Calculated properties

[PBE+D3] In2GaAl2P5 (space group Cm, #8), neutral In self-interstitial (In_i), supercell of 30 atoms: calculated maximum gap around the Fermi energy = 1.036 eV, calculated energy gap between occupied and unoccupied states = 0.000 eV
[PET-OMAD-S (machine-learned potential)] PbSnSSe (space group R3m, #160): volume = 26.0 Å³/atom
[MACE-MPA-0 (machine-learned potential)] Cs4Sn3PbCl12 (space group Im-3m): K0 = 23 GPa
[Stillinger-Weber (force field)] Cd2Zn2SeTe3 (space group R3m, #160) (remark: without LO-TO splitting): ω_max(Γ) = 273 cm^-1
[DFT (LDA)] K2MnF4 (space group I4/mmm), (001) surface, 6.6 Å film: net magnetic moment μ = 0.71 Bohr magnetons per atom
[DFT-PBEsol] KTlBr2 (space group P-3m1, #164): volume = 35.2 Å³/atom
[CHGNet 0.3.0 (machine-learned potential)] Fe3Al2Si3 (space group P-1, #2): volume = 12.3 Å³/atom [experimental value: volume = 12.54 Å³/atom (293 K, diffraction)]
[DFT-r2SCAN] RhAl3 (space group P4/mmm, #123), (110) slab, d_slab = 8.0 Å (remark: doubtful: it includes the strain energy of another functional's geometry): surface formation energy = 1.64 J m⁻²
[PBE+D3(BJ)] InGaSe2 (space group R3m, #160), two-dimensional crystal, 2 layers thick: calculated direct gap Eg,dir = 1.086 eV
[DFT-PBE] fcc In: K0 = 34 GPa [experimental value: In (fct, I4/mmm): bulk modulus = 41.1 GPa]
[SCAN] MnBi2Te4 (space group R-3m, #166) (remark: doubtful: it includes the strain energy of another functional's geometry): formation energy per atom = -0.23 eV atom⁻¹
[DFT-PBEsol] MoW2S6, neutral S-on-Mo antisite in a sheet, 36-atom cell: ionization energy = 5.35 eV
[DFT-PBEsol] rutile MoO2 (space group P42/mnm, #136), (100) slab, d_slab = 6.9 Å: density of states N(E) averaged over approximately EF ± 0.2 eV = 0.627 states/eV per atom, spin polarization ratio near the Fermi energy = 13.46 %, largest local spin magnetic moment μ_spin = 0.515 μB
[DFT-PBE] Al3AsSb2 (space group P-4m2, #115), neutral As vacancy defect (Vac_As), supercell of 24 atoms: mean outward displacement of first-shell atoms from the defect site = -0.096 angstrom, displacement d_max of the most displaced host atom = 1.021 angstrom
[DFT-PBE] Ti6CN5 (space group C2/m, #12), (100) slab, d_slab = 9.0 Å: density of states N(E) averaged over approximately EF ± 0.2 eV = 0.423 states/eV per atom
[DFT-HSE06] Tl4Ga4Se2TeS5 (space group Pm, #6): calculated energy gap = 0.99 eV
[PBE+U] Li4ZrTiO6 (space group C2) (remark: doubtful): reciprocal of the direction-averaged inverse hole effective mass = 1.401 m_0
[DFT (LDA)] ZrTiO4 (space group P2/c, #13), (001) slab, d_slab = 5.1 Å: electron affinity (EA) = 3.40 eV
[DFT-r2SCAN] SnGe2 (space group P3m1, #156), neutral Sn vacancy defect (Vac_Sn) (site 2 of 2), supercell of 24 atoms: mean outward displacement of first-shell atoms from the defect site = -0.753 angstrom, displacement d_max of the most displaced host atom = 2.447 angstrom
[HSE06@PBE] hexagonal CdTe, (10-10) slab, d_slab = 11.9 Å: electron affinity (EA) = 3.71 eV [experimental value: CdTe (zinc blende, F-43m): electron affinity = 4.28 eV (300 K)]
[DFT-PBEsol] PbFCl-type CaFBr: a-axis lattice constant = 3.828 angstrom, c lattice constant = 8.155 angstrom [experimental value: a = 3.883, c = 8.051 Å (PbFCl type)]
[DFT-PBE] BaSr3H6N2Se12 (space group P-6): volume = 23.1 Å³/atom
[PET-OMat-S (machine-learned potential)] Ba2FeTaO6 (space group P4/mmm): G_VRH = 91.58 GPa, Hill Young's modulus EH = 226.2 GPa, C11 = 290.6 GPa, C12 = 90.90 GPa, C13 = 86.94 GPa, C33 = 194.1 GPa
[optB88-vdW] InFe3O6 (space group R3, #146): largest local spin magnetic moment μ_spin = 3.721 μB